- MnCrNb2 (space group Fm-3m): GGA-PBEsol (remark: without LO-TO splitting) highest zone-center phonon frequency 270 cm⁻¹
- Zr2TiNb6 (space group Fmmm): r²SCAN lowest optical phonon at the zone centre (negative if imaginary) 95.66 cm⁻¹
- Ni2Co2AgNb (space group Imm2): GGA-PBEsol volume 12.2 Å³ per atom
- CaLa2GeN (space group P4/mmm): HISS (remark: without LO-TO splitting) highest zone-center phonon frequency 355 cm⁻¹
- tetragonal LaVO4 (space group I41/amd): B1WC computed band gap 4.42 eV [lab value: LaVO4 (P21/c): optical gap 3.4 eV (roughly, from a Tauc plot that assumes an indirect gap, at room temperature, by diffuse reflectance, on a polycrystal)]
- VNbN2 (space group Imm2): HSE06 computed band gap 0.00 eV
- Zn3CuTe4 (space group P-43m), +2% biaxial strain parallel to (110), zero out-of-plane strain: TM computed band gap 0.00 eV
- InPd4Au (space group P3m1): OFR2 density of states within about 0.2 eV of the Fermi level 0.997 states/eV per atom
- GaZn2Ni6Hf3 (space group Immm): HSEsol volume 13.4 Å³ per atom
- MgGaZnTa (space group I-4m2), using the TaZnGaAl cell parameters: rMS-RPBEl density of states within about 0.2 eV of the Fermi level 0.728 states/eV per atom, mean Fermi velocity 3.606 10⁵ m/s
- PbZrCaO5 (space group P-1), -1.2% uniaxial strain parallel to [100]: DD-RSH-CAM+SOC computed band gap 4.12 eV
- Hg4Te3Se (space group Pm): HSE06+D3(BJ) hole mass (harmonic mean over directions) 0.161 m_e, energy of mixing from HgSe and HgTe in the Pnma structure 6.306 meV/atom
- W3MoSe2Te6 (space group P3m1): rVV10 volume 25.2 Å³ per atom
- Ga2AlP2Sb (space group Cm), biaxial ε∥ = -1%, (100) plane: r²SCAN lowest optical phonon at the zone centre (negative if imaginary) 78.18 cm⁻¹
- Zr3RhPd2Al3 (space group P-62m): LAK density of states within about 0.2 eV of the Fermi level 0.557 states/eV per atom
- SnRaF6 (space group R-3), P = 3 GPa: LDA (VWN) computed band gap 5.27 eV
- InSb3SeTe5 (space group R3m), using the BiSb3SeTe5 cell parameters: rVV10 (remark: doubtful: the gap is so narrow that the bands may be crossed or inverted) computed band gap 0.07 eV
- HP1-SiS2 (space group P21/c), at 2 GPa: PET-OMAD-S+D3(BJ) (machine-learned potential) (remark: without LO-TO splitting) highest zone-center phonon frequency 602 cm⁻¹ [lab value: SiS2 (bulk chain structure of edge-sharing tetrahedra, Ibam) at ambient pressure: highest zone-centre phonon 630 cm⁻¹ (Raman)]
- CdZnAg2Au4 (space group I4/mmm), +1% uniaxial strain parallel to [110]: r²SCAN density of states within about 0.2 eV of the Fermi level 0.274 states/eV per atom, energy relative to the unstrained cell 0.089 meV/atom, uniaxial stress, positive in tension 0.148 GPa
- Al2In2N3As (space group Pmm2): r²SCAN density of states within about 0.2 eV of the Fermi level 0.101 states/eV per atom
- Zn3AgKO4 (space group Cm), biaxial ε∥ = +1.6%, (010) plane: HSE06 lattice constant a 12.18 Å, lattice constant b 3.289 Å, lattice constant c 8.606 Å, density 5.371 g/cm³, mean distance to the nearest neighbour 2.066 Å, shortest distance from Ag to its first shell of neighbours 2.221 Å
- Al4NbTi (space group F-43m): GGA-PBEsol bulk modulus 133 GPa
- MgBe2P2 (space group P-3m1): LDA computed smallest direct gap 2.716 eV
- CsRb2NbSe3Te (space group Cm), +3% uniaxial strain along [010]: PET-OMat-S (machine-learned potential) lowest optical phonon at the zone centre (negative if imaginary) 32.41 cm⁻¹